Simulation summary

crystal & symmetry & case & experimental value & theory & remark & result \\
\hline
IrFeCTe & Pmn2$_1$, No. 31 & - & - & DFT-PBEsol & - & magnetic moment per atom 0.00 Bohr magnetons per atom \\
KSc3VP4 & P-43m & - & - & PET-OMat-S (machine-learned potential) & - & lowest optical phonon frequency at Γ (imaginary shown as negative) 93.80 1/cm \\
rock-salt ScN & Fm-3m & +3% biaxial strain in the (001) plane & - & DFT (LDA) & - & ΔE vs. the undeformed cell 27.43 meV atom⁻¹; ⟨σ$_∥$⟩ (tension positive) 12.58 GPa \\
cubic BaZrO$_3$ & - & +1.5% biaxial strain in the (001) plane & - & RPBE & doubtful & hole eff. mass (directional harmonic avg.) 1.345 m₀ \\
HfV4S5Se5 & P3m1 & at 4 GPa & - & optB86b-vdW & doubtful & density of states within about 0.4 eV of the Fermi energy 0.618 states/eV per atom; spin polarisation in the vicinity of the Fermi level 5.37 %; maximum site-projected spin moment 0.633 μ_B \\
Ba$_3$ZrSn$_2$O$_9$ & P4/mmm, No. 123 & +1.2% biaxial strain in the (001) plane & - & PBE0@PBE & - & calculated min. direct gap 3.669 eV \\
MoTi$_2$NbN$_4$ & P2/m, No. 10 & on the lattice of ZrTi2NbN4 & - & DFT (LDA) & - & density of states within about 0.2 eV of the Fermi energy 0.504 states/eV per atom \\
BiScAl$_2$O$_6$ & R3, No. 146 & on the lattice of BiFeAl2O6 & - & DFT-PBE & - & calculated E$_g$ 3.05 eV \\
bcc In & - & - & - & r2SCAN+rVV10 & - & density of states within about 0.2 eV of the Fermi energy 0.449 states/eV per atom; average v$_F$ 15.79 10⁵ m/s \\
Ru$_2$Cu & I4/mcm, No. 140 & - & - & DFT-PBE & - & calculated E$_g$ 0.00 eV \\
PdTeSe & P2$_1$/c, No. 14 & +1.6% uniaxial strain along [001], other dimensions held & - & SevenNet-0 (machine-learned potential) & doubtful: this method may have relaxed the cell to another structure than the given one & ΔE vs. the undeformed cell 1.478 meV atom⁻¹; uniaxial tensile stress (negative in compression) 1.289 GPa \\
ordered Sn$_{0.5}$Si$_{0.5}$O$_2$ & P2, No. 3 & +1.2% biaxial strain in the (100) plane & - & MACE-MPA-0 (machine-learned potential) & - & atomic volume 15.1 A^3/atom \\
ordered MgS$_{0.2}$Te$_{0.8}$ & R3m, No. 160 & - & - & LAK & doubtful: it includes the strain energy of another functional's geometry & E$_{form}$ -1.06 eV per atom \\
YScInN3 & I4mm & +2% biaxial strain in the (100) plane & - & DFT-r2SCAN & - & lattice constant c 14.33 Å; ρ 6.020 g cm⁻³; mean nearest-neighbor separation 2.281 Å; out-of-plane strain ε$_⊥$ for the (100) orientation -1.022 % \\
V$_3$NbC$_4$ & P4/mmm, No. 123 & - & - & DFT-PBE & - & density of states within about 0.2 eV of the Fermi energy 0.555 states/eV per atom \\
BiSb$_5$Se$_3$Te$_6$ & - & 2D slab & - & DFT-PBEsol & - & CBM depth below vacuum 4.42 eV \\
CsCrP2Te7 & C2 & +2% uniaxial strain along [100] & - & DFT-PBE & - & magnetic moment per atom 0.27 Bohr magnetons per atom \\
PtNi$_7$Ge$_7$Si & Cm, No. 8 & - & - & MACE-MPA-0 (machine-learned potential) & - & E$_{form}$ -0.34 eV per atom \\
LiNbO$_3$ & C2/m, No. 12 & - & - & DFT-PBEsol & doubtful: it includes the strain energy of another functional's geometry & energy difference ΔE with respect to the R-3c phase 26.35 meV atom⁻¹ \\
Ru$_2$NiSi$_6$ & Immm, No. 71 & - & - & MACE-MPA-0 (machine-learned potential) & - & atomic volume 14.4 A^3/atom \\
Y2PdNi2 & P4/mbm & - & - & DFT-PBE & - & magnetic moment per atom 0.00 Bohr magnetons per atom \\
ordered Ga$_{0.5}$In$_{0.5}$N & R-3m, No. 166 & -2.4% biaxial strain in the (0001) plane & - & DFT-PBEsol & - & out-of-plane strain ε$_⊥$ for the (0001) orientation 1.142 % \\
KBaI3 & P4/mbm & - & - & DFT-PBE & - & calculated min. direct gap 3.302 eV \\
MnFePtCo$_5$ & Pmmm, No. 47 & -1.2% uniaxial strain along [001] & - & SevenNet-0 (machine-learned potential) & - & ΔE vs. the undeformed cell 0.811 meV atom⁻¹; uniaxial tensile stress (negative in compression) -1.893 GPa \\
CsGa$_7$ & R-3m, No. 166 & - & volume 22.97 Å³/atom (diffraction) & DFT (LDA) & - & atomic volume 21.9 A^3/atom \\
FeCo2Ni4 & R-3m & - & - & DFT-PBE & - & magnetic moment per atom 1.21 Bohr magnetons per atom \\
TiSiO$_4$ & P6$_3$mc, No. 186 & on the lattice of SnSiO4 & - & DFT (LDA) & - & electron band mass 3.04 m₀ \\
CrVS$_4$ & P2/m, No. 10 & +2% biaxial strain in the (001) plane & - & PBE+D3(BJ) & - & a 5.527 Å; unit cell dimension b 3.262 Å; lattice constant c 5.451 Å; ρ 3.906 g cm⁻³; mean nearest-neighbor separation 2.332 Å; minimum first-shell coordination distance d$_{min}$ of V 2.331 Å \\
wurtzite AlN & P63mc & - & static permittivity 9 & DFT-PBEsol & - & static k value 8.7 \\
PdB3P3 & Amm2 & - & - & PET-OMAD-S (machine-learned potential) & without LO-TO splitting & highest phonon wavenumber at q = 0 (without LO–TO splitting) 1077 1/cm \\
Li$_3$AgCl$_3$Br & I4mm, No. 107 & -1% uniaxial strain along [110] & - & HSE06@PBE & - & calculated E$_g$ 3.85 eV \\
AgHgS & Cmcm & - & - & AM05 & - & E$_{form}$ 0.05 eV per atom \\